Computed values

PtNiSi2 in Pmn21 (at 12 GPa) was studied in GGA-PBEsol, where its average volume per atom equals 12.7 Å³ per atom. SiC in Pmm2 (+3% biaxial strain in the (100) plane) was studied in GFN1-xTB (tight binding) (remark: doubtful: it relaxed to a cell whose proportions differ from the given one's by over 8%), where its average volume per atom equals 11.7 Å³ per atom. Measurements on unstrained SiC (R3m) find a volume of 10.33 Å³/atom (diffraction). Ta₂IrAl in Pmmm was studied in GGA-PBEsol, where its average volume per atom equals 15.9 Å³ per atom. TiMoCo in Ima2 (+2.4% biaxial strain in the (100) plane) was studied in r2SCAN+rVV10, where its average volume per atom equals 14.3 Å³ per atom. KYTi₂O₆ in P4/mmm was studied in GGA-PBE, where its average volume per atom equals 11.8 Å³ per atom. Within PBE+D3(BJ), AgNSe₂ in Imm2 is found to have an average volume per atom of 19.5 Å³ per atom. DyAuSn in P63mc was studied in GGA-PBEsol, where its average volume per atom equals 23.0 Å³ per atom. CuScGaO₄ in R3m was studied in SevenNet-l3i5 (machine-learned potential), where its average volume per atom equals 11.6 Å³ per atom. Sn2Si3 in R3m was studied in GGA-PBEsol, where its average volume per atom equals 25.8 Å³ per atom. Within GGA-PBEsol, Hf₃VC₄ in Pm3̄m is found to have an average volume per atom of 11.5 Å³ per atom. Within GGA-PBE, V₃Fe₂CoSn₃ in P6̄2c is found to have an average volume per atom of 15.6 Å³ per atom. hexagonal ReB₂ (at 6 GPa) was studied in r²SCAN, where its average volume per atom equals 9.0 Å³ per atom. As measured, ReB2 (P63/mmc) at ambient pressure has a volume of 9.08 Å³/atom (diffraction). Al₅PAs₄ in R3m (+2% biaxial strain in the (0001) plane) was studied in PET-OMAD-S (machine-learned potential), where its average volume per atom equals 23.0 Å³ per atom. Within GGA-PBE, Cd3Hg2Te5 in R3m (+1% biaxial strain in the (100) plane) is found to have an average volume per atom of 36.9 Å³ per atom. Within GGA-PBE, Ba₂HfPbO₆ in P4/mmm is found to have an average volume per atom of 15.6 Å³ per atom. Within GGA-PBE, paramelaconite (Cu₄O₃) (-4.5% biaxial strain in the (001) plane) is found to have an average volume per atom of 11.9 Å³ per atom. Experiment gives unstrained Cu4O3 (I41/amd) a volume of 12.09 Å³/atom (diffraction).